First-principles data

Compound, Symmetry, observed, Theory, Remark, Result
Cs4HgGa12Sb6P4, R3, -, r²SCAN, -, "lattice thermal conductivity along the a axis at 300 K from the Boltzmann transport equation with r2SCAN 0.84 W/m·K; lattice thermal cond. κ_latt ∥ b (T = 300 K, r2SCAN, Boltzmann eq.) 0.84 W/m·K; lattice contribution to the c-axis thermal conductivity at 300 K from Boltzmann transport theory at the r2SCAN level 0.85 W/m·K; phonon mean free path at which the normalized cumulative κ_L reaches 0.5 (BTE with r2SCAN, T = 300 K) 88.6 nm; direction-averaged phonon thermal conductivity of the isotopically pure crystal at 300 K from the Boltzmann transport equation with r2SCAN 0.85 W/m·K; fractional four-phonon contribution to the inverse lifetime of heat-carrying phonons at 300 K from Boltzmann transport theory at the r2SCAN level 14.1 %"
CsNdS2, #194, -, r2SCAN+rVV10, -, "lattice thermal conductivity along the a axis at 300 K from the Boltzmann transport equation with r2SCAN 4.05 W/m·K; lattice thermal cond. κ_latt ∥ b (T = 300 K, r2SCAN, Boltzmann eq.) 4.05 W/m·K; lattice contribution to the c-axis thermal conductivity at 300 K from Boltzmann transport theory at the r2SCAN level 2.26 W/m·K; phonon mean free path at which the normalized cumulative κ_L reaches 0.5 (BTE with r2SCAN, T = 300 K) 22.7 nm; direction-averaged phonon thermal conductivity of the isotopically pure crystal at 300 K from the Boltzmann transport equation with r2SCAN 3.49 W/m·K; fractional four-phonon contribution to the inverse lifetime of heat-carrying phonons at 300 K from Boltzmann transport theory at the r2SCAN level 9.0 %"
La2MoO6, #142, -, r²SCAN, -, "lattice thermal conductivity along the a axis at 300 K from the Boltzmann transport equation with r2SCAN 3.46 W/m·K; lattice thermal cond. κ_latt ∥ b (T = 300 K, r2SCAN, Boltzmann eq.) 3.46 W/m·K; lattice contribution to the c-axis thermal conductivity at 300 K from Boltzmann transport theory at the r2SCAN level 2.43 W/m·K; phonon mean free path at which the normalized cumulative κ_L reaches 0.5 (BTE with r2SCAN, T = 300 K) 10.9 nm; direction-averaged phonon thermal conductivity of the isotopically pure crystal at 300 K from the Boltzmann transport equation with r2SCAN 3.13 W/m·K; fractional four-phonon contribution to the inverse lifetime of heat-carrying phonons at 300 K from Boltzmann transport theory at the r2SCAN level 6.2 %"
KAl2GeAs, #10, -, r2SCAN+rVV10, -, "lattice thermal conductivity along the a axis at 300 K from the Boltzmann transport equation with r2SCAN 7.30 W/m·K; lattice thermal cond. κ_latt ∥ b (T = 300 K, r2SCAN, Boltzmann eq.) 8.20 W/m·K; lattice contribution to the c-axis thermal conductivity at 300 K from Boltzmann transport theory at the r2SCAN level 2.82 W/m·K; phonon mean free path at which the normalized cumulative κ_L reaches 0.5 (BTE with r2SCAN, T = 300 K) 25.7 nm; direction-averaged phonon thermal conductivity of the isotopically pure crystal at 300 K from the Boltzmann transport equation with r2SCAN 6.23 W/m·K; fractional four-phonon contribution to the inverse lifetime of heat-carrying phonons at 300 K from Boltzmann transport theory at the r2SCAN level 11.2 %"
TaCu3Po4, #42, -, r²SCAN, -, "lattice thermal conductivity along the a axis at 300 K from the Boltzmann transport equation with r2SCAN 1.56 W/m·K; lattice thermal cond. κ_latt ∥ b (T = 300 K, r2SCAN, Boltzmann eq.) 1.36 W/m·K; lattice contribution to the c-axis thermal conductivity at 300 K from Boltzmann transport theory at the r2SCAN level 0.80 W/m·K; phonon mean free path at which the normalized cumulative κ_L reaches 0.5 (BTE with r2SCAN, T = 300 K) 36.0 nm; direction-averaged phonon thermal conductivity of the isotopically pure crystal at 300 K from the Boltzmann transport equation with r2SCAN 1.24 W/m·K; fractional four-phonon contribution to the inverse lifetime of heat-carrying phonons at 300 K from Boltzmann transport theory at the r2SCAN level 14.9 %"
Rb3Ag2GaS4, #33, -, r2SCAN+rVV10, -, "lattice thermal conductivity along the a axis at 300 K from the Boltzmann transport equation with r2SCAN 0.50 W/m·K; lattice thermal cond. κ_latt ∥ b (T = 300 K, r2SCAN, Boltzmann eq.) 0.40 W/m·K; lattice contribution to the c-axis thermal conductivity at 300 K from Boltzmann transport theory at the r2SCAN level 0.40 W/m·K; phonon mean free path at which the normalized cumulative κ_L reaches 0.5 (BTE with r2SCAN, T = 300 K) 14.7 nm; direction-averaged phonon thermal conductivity of the isotopically pure crystal at 300 K from the Boltzmann transport equation with r2SCAN 0.44 W/m·K; fractional four-phonon contribution to the inverse lifetime of heat-carrying phonons at 300 K from Boltzmann transport theory at the r2SCAN level 13.3 %"
Be2GeO4, I-4, -, r²SCAN, -, "lattice thermal conductivity along the a axis at 300 K from the Boltzmann transport equation with r2SCAN 59.03 W/m·K; lattice thermal cond. κ_latt ∥ b (T = 300 K, r2SCAN, Boltzmann eq.) 59.03 W/m·K; lattice contribution to the c-axis thermal conductivity at 300 K from Boltzmann transport theory at the r2SCAN level 51.92 W/m·K; phonon mean free path at which the normalized cumulative κ_L reaches 0.5 (BTE with r2SCAN, T = 300 K) 218.7 nm; direction-averaged phonon thermal conductivity of the isotopically pure crystal at 300 K from the Boltzmann transport equation with r2SCAN 62.22 W/m·K; fractional four-phonon contribution to the inverse lifetime of heat-carrying phonons at 300 K from Boltzmann transport theory at the r2SCAN level 1.5 %"
Al3CrS6, #146, -, r²SCAN, without scattering by spins, "lattice thermal conductivity along the a axis at 300 K from the Boltzmann transport equation with r2SCAN 7.79 W/m·K; lattice thermal cond. κ_latt ∥ b (T = 300 K, r2SCAN, Boltzmann eq.) 7.79 W/m·K; lattice contribution to the c-axis thermal conductivity at 300 K from Boltzmann transport theory at the r2SCAN level 5.32 W/m·K; direction-averaged phonon thermal conductivity of the isotopically pure crystal at 300 K from the Boltzmann transport equation with r2SCAN 7.00 W/m·K; LTC in the direction of easiest heat flow at 300 K from the phonon Boltzmann equation at the r2SCAN level 7.79 W/m·K"
Zn2GeSiP4, #82, -, r²SCAN, -, "lattice thermal conductivity along the a axis at 300 K from the Boltzmann transport equation with r2SCAN 31.26 W/m·K; lattice thermal cond. κ_latt ∥ b (T = 300 K, r2SCAN, Boltzmann eq.) 31.26 W/m·K; lattice contribution to the c-axis thermal conductivity at 300 K from Boltzmann transport theory at the r2SCAN level 29.44 W/m·K; phonon mean free path at which the normalized cumulative κ_L reaches 0.5 (BTE with r2SCAN, T = 300 K) 644.9 nm; direction-averaged phonon thermal conductivity of the isotopically pure crystal at 300 K from the Boltzmann transport equation with r2SCAN 31.90 W/m·K; fractional four-phonon contribution to the inverse lifetime of heat-carrying phonons at 300 K from Boltzmann transport theory at the r2SCAN level 6.2 %"
ordered Hf0.25Zr0.75O2, #121, -, r²SCAN, -, "lattice thermal conductivity along the a axis at 300 K from the Boltzmann transport equation with r2SCAN 3.79 W/m·K; lattice thermal cond. κ_latt ∥ b (T = 300 K, r2SCAN, Boltzmann eq.) 3.79 W/m·K; lattice contribution to the c-axis thermal conductivity at 300 K from Boltzmann transport theory at the r2SCAN level 3.03 W/m·K; phonon mean free path at which the normalized cumulative κ_L reaches 0.5 (BTE with r2SCAN, T = 300 K) 1.5 nm; direction-averaged phonon thermal conductivity of the isotopically pure crystal at 300 K from the Boltzmann transport equation with r2SCAN 3.54 W/m·K; fractional four-phonon contribution to the inverse lifetime of heat-carrying phonons at 300 K from Boltzmann transport theory at the r2SCAN level 12.8 %"
Ag2CdGeS4, #33, -, r²SCAN, -, "lattice thermal conductivity along the a axis at 300 K from the Boltzmann transport equation with r2SCAN 0.46 W/m·K; lattice thermal cond. κ_latt ∥ b (T = 300 K, r2SCAN, Boltzmann eq.) 0.51 W/m·K; lattice contribution to the c-axis thermal conductivity at 300 K from Boltzmann transport theory at the r2SCAN level 0.56 W/m·K; phonon mean free path at which the normalized cumulative κ_L reaches 0.5 (BTE with r2SCAN, T = 300 K) 30.8 nm; direction-averaged phonon thermal conductivity of the isotopically pure crystal at 300 K from the Boltzmann transport equation with r2SCAN 0.51 W/m·K; fractional four-phonon contribution to the inverse lifetime of heat-carrying phonons at 300 K from Boltzmann transport theory at the r2SCAN level 22.9 %"
Y3InSe6, #36, -, r2SCAN+rVV10, -, "lattice thermal conductivity along the a axis at 300 K from the Boltzmann transport equation with r2SCAN 2.24 W/m·K; lattice thermal cond. κ_latt ∥ b (T = 300 K, r2SCAN, Boltzmann eq.) 1.68 W/m·K; lattice contribution to the c-axis thermal conductivity at 300 K from Boltzmann transport theory at the r2SCAN level 2.50 W/m·K; phonon mean free path at which the normalized cumulative κ_L reaches 0.5 (BTE with r2SCAN, T = 300 K) 45.6 nm; direction-averaged phonon thermal conductivity of the isotopically pure crystal at 300 K from the Boltzmann transport equation with r2SCAN 2.16 W/m·K; fractional four-phonon contribution to the inverse lifetime of heat-carrying phonons at 300 K from Boltzmann transport theory at the r2SCAN level 4.8 %"
CZSiS, #7, -, r²SCAN, -, "lattice thermal conductivity along the a axis at 300 K from the Boltzmann transport equation with r2SCAN 6.72 W/m·K; lattice thermal cond. κ_latt ∥ b (T = 300 K, r2SCAN, Boltzmann eq.) 5.69 W/m·K; lattice contribution to the c-axis thermal conductivity at 300 K from Boltzmann transport theory at the r2SCAN level 6.21 W/m·K; phonon mean free path at which the normalized cumulative κ_L reaches 0.5 (BTE with r2SCAN, T = 300 K) 181.7 nm; direction-averaged phonon thermal conductivity of the isotopically pure crystal at 300 K from the Boltzmann transport equation with r2SCAN 6.12 W/m·K; fractional four-phonon contribution to the inverse lifetime of heat-carrying phonons at 300 K from Boltzmann transport theory at the r2SCAN level 12.0 %"
CuZn2GaS4, #17, -, r²SCAN, -, "lattice thermal conductivity along the a axis at 300 K from the Boltzmann transport equation with r2SCAN 15.00 W/m·K; lattice thermal cond. κ_latt ∥ b (T = 300 K, r2SCAN, Boltzmann eq.) 14.42 W/m·K; lattice contribution to the c-axis thermal conductivity at 300 K from Boltzmann transport theory at the r2SCAN level 14.57 W/m·K; phonon mean free path at which the normalized cumulative κ_L reaches 0.5 (BTE with r2SCAN, T = 300 K) 273.4 nm; direction-averaged phonon thermal conductivity of the isotopically pure crystal at 300 K from the Boltzmann transport equation with r2SCAN 14.90 W/m·K; fractional four-phonon contribution to the inverse lifetime of heat-carrying phonons at 300 K from Boltzmann transport theory at the r2SCAN level 14.5 %"
magnesium silicon nitride, #92, "MgSiN2 (Pna21): thermal conductivity 23 W/(m K) (polycrystal, 300 K), thermal conductivity 23 W/(m K) (ceramic, 300 K)", r2SCAN+rVV10, -, "lattice thermal conductivity along the a axis at 300 K from the Boltzmann transport equation with r2SCAN 32.01 W/m·K; lattice thermal cond. κ_latt ∥ b (T = 300 K, r2SCAN, Boltzmann eq.) 32.01 W/m·K; lattice contribution to the c-axis thermal conductivity at 300 K from Boltzmann transport theory at the r2SCAN level 44.19 W/m·K; phonon mean free path at which the normalized cumulative κ_L reaches 0.5 (BTE with r2SCAN, T = 300 K) 188.8 nm; direction-averaged phonon thermal conductivity of the isotopically pure crystal at 300 K from the Boltzmann transport equation with r2SCAN 37.32 W/m·K; fractional four-phonon contribution to the inverse lifetime of heat-carrying phonons at 300 K from Boltzmann transport theory at the r2SCAN level 2.2 %"
Mg2Sn2As3P, #5, -, r2SCAN+rVV10, -, "lattice thermal conductivity along the a axis at 300 K from the Boltzmann transport equation with r2SCAN 12.70 W/m·K; lattice thermal cond. κ_latt ∥ b (T = 300 K, r2SCAN, Boltzmann eq.) 11.45 W/m·K; lattice contribution to the c-axis thermal conductivity at 300 K from Boltzmann transport theory at the r2SCAN level 11.24 W/m·K; phonon mean free path at which the normalized cumulative κ_L reaches 0.5 (BTE with r2SCAN, T = 300 K) 197.5 nm; direction-averaged phonon thermal conductivity of the isotopically pure crystal at 300 K from the Boltzmann transport equation with r2SCAN 12.24 W/m·K; fractional four-phonon contribution to the inverse lifetime of heat-carrying phonons at 300 K from Boltzmann transport theory at the r2SCAN level 9.5 %"
RbNaMgBr2Cl2, Pmc21, -, r²SCAN, -, "lattice thermal conductivity along the a axis at 300 K from the Boltzmann transport equation with r2SCAN 1.02 W/m·K; lattice thermal cond. κ_latt ∥ b (T = 300 K, r2SCAN, Boltzmann eq.) 0.48 W/m·K; lattice contribution to the c-axis thermal conductivity at 300 K from Boltzmann transport theory at the r2SCAN level 0.51 W/m·K; phonon mean free path at which the normalized cumulative κ_L reaches 0.5 (BTE with r2SCAN, T = 300 K) 6.5 nm; direction-averaged phonon thermal conductivity of the isotopically pure crystal at 300 K from the Boltzmann transport equation with r2SCAN 0.67 W/m·K; fractional four-phonon contribution to the inverse lifetime of heat-carrying phonons at 300 K from Boltzmann transport theory at the r2SCAN level 13.3 %"
wurtzite-stannite Cu2HgSiSe4, -, -, r²SCAN, -, "lattice thermal conductivity along the a axis at 300 K from the Boltzmann transport equation with r2SCAN 1.38 W/m·K; lattice thermal cond. κ_latt ∥ b (T = 300 K, r2SCAN, Boltzmann eq.) 1.03 W/m·K; lattice contribution to the c-axis thermal conductivity at 300 K from Boltzmann transport theory at the r2SCAN level 1.03 W/m·K; phonon mean free path at which the normalized cumulative κ_L reaches 0.5 (BTE with r2SCAN, T = 300 K) 70.8 nm; direction-averaged phonon thermal conductivity of the isotopically pure crystal at 300 K from the Boltzmann transport equation with r2SCAN 1.16 W/m·K; fractional four-phonon contribution to the inverse lifetime of heat-carrying phonons at 300 K from Boltzmann transport theory at the r2SCAN level 24.2 %"
Na2MgSi, #129, -, r2SCAN+rVV10, -, "lattice thermal conductivity along the a axis at 300 K from the Boltzmann transport equation with r2SCAN 2.14 W/m·K; lattice thermal cond. κ_latt ∥ b (T = 300 K, r2SCAN, Boltzmann eq.) 2.14 W/m·K; lattice contribution to the c-axis thermal conductivity at 300 K from Boltzmann transport theory at the r2SCAN level 1.67 W/m·K; phonon mean free path at which the normalized cumulative κ_L reaches 0.5 (BTE with r2SCAN, T = 300 K) 7.6 nm; direction-averaged phonon thermal conductivity of the isotopically pure crystal at 300 K from the Boltzmann transport equation with r2SCAN 1.99 W/m·K; fractional four-phonon contribution to the inverse lifetime of heat-carrying phonons at 300 K from Boltzmann transport theory at the r2SCAN level 10.6 %"
Cu2SiO3, #36, -, r²SCAN, -, "lattice thermal conductivity along the a axis at 300 K from the Boltzmann transport equation with r2SCAN 4.68 W/m·K; lattice thermal cond. κ_latt ∥ b (T = 300 K, r2SCAN, Boltzmann eq.) 2.84 W/m·K; lattice contribution to the c-axis thermal conductivity at 300 K from Boltzmann transport theory at the r2SCAN level 3.51 W/m·K; phonon mean free path at which the normalized cumulative κ_L reaches 0.5 (BTE with r2SCAN, T = 300 K) 5.6 nm; direction-averaged phonon thermal conductivity of the isotopically pure crystal at 300 K from the Boltzmann transport equation with r2SCAN 3.70 W/m·K; fractional four-phonon contribution to the inverse lifetime of heat-carrying phonons at 300 K from Boltzmann transport theory at the r2SCAN level 21.0 %"
BaCaSn2Te2O12, #149, -, r²SCAN, -, "lattice thermal conductivity along the a axis at 300 K from the Boltzmann transport equation with r2SCAN 6.69 W/m·K; lattice thermal cond. κ_latt ∥ b (T = 300 K, r2SCAN, Boltzmann eq.) 6.69 W/m·K; lattice contribution to the c-axis thermal conductivity at 300 K from Boltzmann transport theory at the r2SCAN level 2.13 W/m·K; phonon mean free path at which the normalized cumulative κ_L reaches 0.5 (BTE with r2SCAN, T = 300 K) 26.1 nm; direction-averaged phonon thermal conductivity of the isotopically pure crystal at 300 K from the Boltzmann transport equation with r2SCAN 5.28 W/m·K; fractional four-phonon contribution to the inverse lifetime of heat-carrying phonons at 300 K from Boltzmann transport theory at the r2SCAN level 5.4 %"
Cs2HgSnTe4, P4/nbm, -, r2SCAN+rVV10, -, "lattice thermal conductivity along the a axis at 300 K from the Boltzmann transport equation with r2SCAN 0.50 W/m·K; lattice thermal cond. κ_latt ∥ b (T = 300 K, r2SCAN, Boltzmann eq.) 0.50 W/m·K; lattice contribution to the c-axis thermal conductivity at 300 K from Boltzmann transport theory at the r2SCAN level 0.83 W/m·K; phonon mean free path at which the normalized cumulative κ_L reaches 0.5 (BTE with r2SCAN, T = 300 K) 15.7 nm; direction-averaged phonon thermal conductivity of the isotopically pure crystal at 300 K from the Boltzmann transport equation with r2SCAN 0.61 W/m·K; fractional four-phonon contribution to the inverse lifetime of heat-carrying phonons at 300 K from Boltzmann transport theory at the r2SCAN level 14.0 %"
Sc2TeSe2, #71, -, r2SCAN+rVV10, -, "lattice thermal conductivity along the a axis at 300 K from the Boltzmann transport equation with r2SCAN 7.40 W/m·K; lattice thermal cond. κ_latt ∥ b (T = 300 K, r2SCAN, Boltzmann eq.) 7.60 W/m·K; lattice contribution to the c-axis thermal conductivity at 300 K from Boltzmann transport theory at the r2SCAN level 4.40 W/m·K; phonon mean free path at which the normalized cumulative κ_L reaches 0.5 (BTE with r2SCAN, T = 300 K) 27.9 nm; direction-averaged phonon thermal conductivity of the isotopically pure crystal at 300 K from the Boltzmann transport equation with r2SCAN 6.57 W/m·K; fractional four-phonon contribution to the inverse lifetime of heat-carrying phonons at 300 K from Boltzmann transport theory at the r2SCAN level 14.8 %"
RbTlAl2O4, Pmn21, -, r²SCAN, -, "lattice thermal conductivity along the a axis at 300 K from the Boltzmann transport equation with r2SCAN 2.68 W/m·K; lattice thermal cond. κ_latt ∥ b (T = 300 K, r2SCAN, Boltzmann eq.) 1.87 W/m·K; lattice contribution to the c-axis thermal conductivity at 300 K from Boltzmann transport theory at the r2SCAN level 1.73 W/m·K; phonon mean free path at which the normalized cumulative κ_L reaches 0.5 (BTE with r2SCAN, T = 300 K) 1.7 nm; direction-averaged phonon thermal conductivity of the isotopically pure crystal at 300 K from the Boltzmann transport equation with r2SCAN 2.10 W/m·K; fractional four-phonon contribution to the inverse lifetime of heat-carrying phonons at 300 K from Boltzmann transport theory at the r2SCAN level 19.8 %"
ordered Sn0.5Ge0.5Te, #160, -, r2SCAN+rVV10, -, "lattice thermal conductivity along the a axis at 300 K from the Boltzmann transport equation with r2SCAN 1.72 W/m·K; lattice thermal cond. κ_latt ∥ b (T = 300 K, r2SCAN, Boltzmann eq.) 1.72 W/m·K; lattice contribution to the c-axis thermal conductivity at 300 K from Boltzmann transport theory at the r2SCAN level 1.25 W/m·K; phonon mean free path at which the normalized cumulative κ_L reaches 0.5 (BTE with r2SCAN, T = 300 K) 11.0 nm; direction-averaged phonon thermal conductivity of the isotopically pure crystal at 300 K from the Boltzmann transport equation with r2SCAN 1.58 W/m·K; fractional four-phonon contribution to the inverse lifetime of heat-carrying phonons at 300 K from Boltzmann transport theory at the r2SCAN level 14.0 %"
NaGa3N3H, #36, -, r²SCAN, -, "lattice thermal conductivity along the a axis at 300 K from the Boltzmann transport equation with r2SCAN 20.44 W/m·K; lattice thermal cond. κ_latt ∥ b (T = 300 K, r2SCAN, Boltzmann eq.) 1.95 W/m·K; lattice contribution to the c-axis thermal conductivity at 300 K from Boltzmann transport theory at the r2SCAN level 18.33 W/m·K; phonon mean free path at which the normalized cumulative κ_L reaches 0.5 (BTE with r2SCAN, T = 300 K) 36.9 nm; direction-averaged phonon thermal conductivity of the isotopically pure crystal at 300 K from the Boltzmann transport equation with r2SCAN 13.89 W/m·K; fractional four-phonon contribution to the inverse lifetime of heat-carrying phonons at 300 K from Boltzmann transport theory at the r2SCAN level 10.7 %"
rocksalt scandium(III) nitride, -, thermal conductivity 27.9 W/(m K) (cubic), r²SCAN, -, "lattice thermal conductivity along the a axis at 300 K from the Boltzmann transport equation with r2SCAN 39.38 W/m·K; lattice thermal cond. κ_latt ∥ b (T = 300 K, r2SCAN, Boltzmann eq.) 39.38 W/m·K; lattice contribution to the c-axis thermal conductivity at 300 K from Boltzmann transport theory at the r2SCAN level 39.38 W/m·K; phonon mean free path at which the normalized cumulative κ_L reaches 0.5 (BTE with r2SCAN, T = 300 K) 46.1 nm; direction-averaged phonon thermal conductivity of the isotopically pure crystal at 300 K from the Boltzmann transport equation with r2SCAN 39.40 W/m·K; fractional four-phonon contribution to the inverse lifetime of heat-carrying phonons at 300 K from Boltzmann transport theory at the r2SCAN level 5.0 %"
HgZnSe2, Pna21, -, r2SCAN+rVV10, -, "lattice thermal conductivity along the a axis at 300 K from the Boltzmann transport equation with r2SCAN 0.76 W/m·K; lattice thermal cond. κ_latt ∥ b (T = 300 K, r2SCAN, Boltzmann eq.) 0.78 W/m·K; lattice contribution to the c-axis thermal conductivity at 300 K from Boltzmann transport theory at the r2SCAN level 0.73 W/m·K; phonon mean free path at which the normalized cumulative κ_L reaches 0.5 (BTE with r2SCAN, T = 300 K) 12.1 nm; direction-averaged phonon thermal conductivity of the isotopically pure crystal at 300 K from the Boltzmann transport equation with r2SCAN 0.76 W/m·K; fractional four-phonon contribution to the inverse lifetime of heat-carrying phonons at 300 K from Boltzmann transport theory at the r2SCAN level 30.1 %"
Be3Sn2P4Se, #1, -, r²SCAN, -, "lattice thermal conductivity along the a axis at 300 K from the Boltzmann transport equation with r2SCAN 21.18 W/m·K; lattice thermal cond. κ_latt ∥ b (T = 300 K, r2SCAN, Boltzmann eq.) 21.63 W/m·K; lattice contribution to the c-axis thermal conductivity at 300 K from Boltzmann transport theory at the r2SCAN level 23.34 W/m·K; phonon mean free path at which the normalized cumulative κ_L reaches 0.5 (BTE with r2SCAN, T = 300 K) 399.0 nm; direction-averaged phonon thermal conductivity of the isotopically pure crystal at 300 K from the Boltzmann transport equation with r2SCAN 24.31 W/m·K; fractional four-phonon contribution to the inverse lifetime of heat-carrying phonons at 300 K from Boltzmann transport theory at the r2SCAN level 4.2 %"
Hf2ZrN4, Cmcm, -, r²SCAN, -, "lattice thermal conductivity along the a axis at 300 K from the Boltzmann transport equation with r2SCAN 19.88 W/m·K; lattice thermal cond. κ_latt ∥ b (T = 300 K, r2SCAN, Boltzmann eq.) 9.94 W/m·K; lattice contribution to the c-axis thermal conductivity at 300 K from Boltzmann transport theory at the r2SCAN level 8.42 W/m·K; phonon mean free path at which the normalized cumulative κ_L reaches 0.5 (BTE with r2SCAN, T = 300 K) 18.7 nm; direction-averaged phonon thermal conductivity of the isotopically pure crystal at 300 K from the Boltzmann transport equation with r2SCAN 12.90 W/m·K; fractional four-phonon contribution to the inverse lifetime of heat-carrying phonons at 300 K from Boltzmann transport theory at the r2SCAN level 10.2 %"
Mg2Pt3O8, #160, -, r²SCAN, -, "lattice thermal conductivity along the a axis at 300 K from the Boltzmann transport equation with r2SCAN 39.11 W/m·K; lattice thermal cond. κ_latt ∥ b (T = 300 K, r2SCAN, Boltzmann eq.) 39.11 W/m·K; lattice contribution to the c-axis thermal conductivity at 300 K from Boltzmann transport theory at the r2SCAN level 21.90 W/m·K; phonon mean free path at which the normalized cumulative κ_L reaches 0.5 (BTE with r2SCAN, T = 300 K) 202.2 nm; direction-averaged phonon thermal conductivity of the isotopically pure crystal at 300 K from the Boltzmann transport equation with r2SCAN 33.83 W/m·K; fractional four-phonon contribution to the inverse lifetime of heat-carrying phonons at 300 K from Boltzmann transport theory at the r2SCAN level 4.2 %"
SmMnSbO, P4/nmm, -, r²SCAN, without scattering by spins, "lattice thermal conductivity along the a axis at 300 K from the Boltzmann transport equation with r2SCAN 7.33 W/m·K; lattice thermal cond. κ_latt ∥ b (T = 300 K, r2SCAN, Boltzmann eq.) 7.33 W/m·K; lattice contribution to the c-axis thermal conductivity at 300 K from Boltzmann transport theory at the r2SCAN level 2.90 W/m·K; direction-averaged phonon thermal conductivity of the isotopically pure crystal at 300 K from the Boltzmann transport equation with r2SCAN 5.93 W/m·K; LTC in the direction of easiest heat flow at 300 K from the phonon Boltzmann equation at the r2SCAN level 7.33 W/m·K"